Calculated properties

Ti3Cu4 (I4/mmm) (-1% biaxial strain in the (001) plane) was studied in DFT-PBEsol, where its volume equals 13.3 Å^3/atom. In the lab, unstrained Ti3Cu4 (I4/mmm) shows a volume of 13.86 Å³/atom (diffraction).

lanthanum platinum arsenide (LaPtAs) (No. 109) (-1.5% biaxial strain in the (110) plane) was studied in DFT-HSE06, where its volume equals 22.2 Å^3/atom.